{"formula": "CaCu2O3", "sg": "Cmmm", "xc": "r2SCAN meta-GGA", "volume [Å³ per atom]": 11.8}
{"formula": "Ta4Mo3Pt", "sg": "Pmmm", "xc": "DFT-LDA", "density of states within about 0.4 eV of the Fermi level [states/eV per atom]": 0.659}
{"formula": "Ba2CaB2Se4O2", "sg": "P-1", "xc": "r2SCAN meta-GGA", "volume [Å³ per atom]": 23.7}
{"formula": "ScCo3B2", "sg": "P6/mmm", "xc": "r2SCAN meta-GGA", "volume [Å³ per atom]": 10.0, "lab value": "volume 10.27 Å³/atom (diffraction)"}
{"formula": "ordered Mg0.4Cd0.2Zn0.4Te", "sg": "R3m", "xc": "DFT (PBEsol)", "elastic Debye temperature [K]": 185.4}
{"formula": "PdInSb", "sg": "Fmmm", "case": "using the AgInSb cell parameters", "xc": "SG4", "density of states within about 0.2 eV of the Fermi level [states/eV per atom]": 0.432}
{"formula": "InAl2P3", "sg": "Immm", "case": "using the GaAl2P3 cell parameters", "xc": "r2SCAN meta-GGA", "theoretical band gap [eV]": 0.00}
{"formula": "Mg2ScAl3O8", "sg": "Cm", "xc": "optPBE-vdW", "formation energy [eV per atom]": -3.20}